orthorhombic GdAlO3 by rev-vdW-DF2 -> isotropic shear modulus 114 GPa, isotropic Young's modulus 286 GPa, isotropic Poisson's ratio 0.252, elastic constant C11 287 GPa, elastic constant C12 119 GPa, elastic constant C13 118 GPa [expt.: shear modulus = 120 GPa (perovskite, isotropic aggregate value)]
L12 ScAl3 (space group Pm-3m) by HSE06+D3 -> isotropic shear modulus 91.4 GPa, isotropic Young's modulus 211 GPa, isotropic Poisson's ratio 0.157, elastic constant C11 220 GPa, elastic constant C12 44.1 GPa, elastic constant C13 44.1 GPa [expt.: shear modulus = 68 GPa (L1_2, 298 K), Young's modulus = 166 GPa (L1_2, 298 K), Poisson's ratio = 0.201]